Computed values

| crystal | space group | case | measured | functional | remark | result |
|---|---|---|---|---|---|---|
| IrRu3Ge4 | R3 | - | - | PET-OMat-S (machine-learned potential) | - | shear modulus (Hill average) 53.69 GPa; Young's modulus (Hill average) 144.8 GPa; elastic constant C11 250.4 GPa; elastic constant C12 120.0 GPa; elastic constant C13 103.3 GPa; elastic constant C33 282.2 GPa |
| Fe2CoAl2Ga2 | Fmmm | -3% biaxial strain in the (001) plane | - | DFT (r2SCAN) | - | lattice constant a 5.517 Å; lattice constant b 7.675 Å; lattice constant c 8.094 Å; density 7.054 g/cm³; mean distance to the nearest neighbour 2.363 Å; shortest distance from Fe to its first shell of neighbours 2.363 Å |
| ordered ScHf₀.₅Zr₁.₅Zn₃ | I4mm, no. 107 | +2% biaxial strain in (001), no Poisson relaxation | - | DFT (PBEsol) | - | density of states within about 0.4 eV of the Fermi level 0.745 states/eV per atom; energy relative to the unstrained cell 9.249 meV/atom; mean in-plane stress, positive in tension 3.965 GPa |
| C₆H₄Br₂S | P2₁/c, no. 14 | P = 1.5 GPa | C6H4Br2S (P21/c) at ambient pressure: volume = 14.62 Å³/atom (173 K, diffraction) | PET-MAD-S 1.6+D3(BJ) (machine-learned potential) | - | volume 13 Å³ per atom |
| ordered CdS₀.₂₅Te₀.₇₅ | P4̄3m, no. 215 | - | - | PBE0 | - | calculated band gap 2.0 eV |
| Ba₅O₁₄V₅ | P3̄m1, no. 164 | P = 8 GPa | - | hybrid DFT (HSE06) | doubtful | net moment 0.2 μB per atom |
| Cl₃FeRb | Pm3̄m, no. 221 | under uniaxial strain of +0.75% in the [001] direction | - | PET-OMat-S (machine-learned potential) | - | volume 25 Å³ per atom |
| Al₂Co₂CuTi | Amm2, no. 38 | - | - | DFT (LDA) | doubtful: it includes the strain energy of another functional's geometry | energy of formation -0.5 eV per atom |
| Li2HgSiS3Se | Cm | - | - | MACE-MPA-0 (machine-learned potential) | - | lowest optical phonon at the zone centre (negative if imaginary) 43.46 cm⁻¹ |
| Y6FeSb2 | P-62m | - | - | DFT (LDA) | - | density of states within about 0.2 eV of the Fermi level 1.052 states/eV per atom; largest spin moment on one atom 0.000 μB |
| Fe5CoPt6 | Immm | - | - | GAM | - | net moment 1.7 μB per atom |
| Mg3Cd3SSe5 | P3m1 | - | - | DFT (r2SCAN) | - | hole mass (harmonic mean over directions) 0.454 m_e |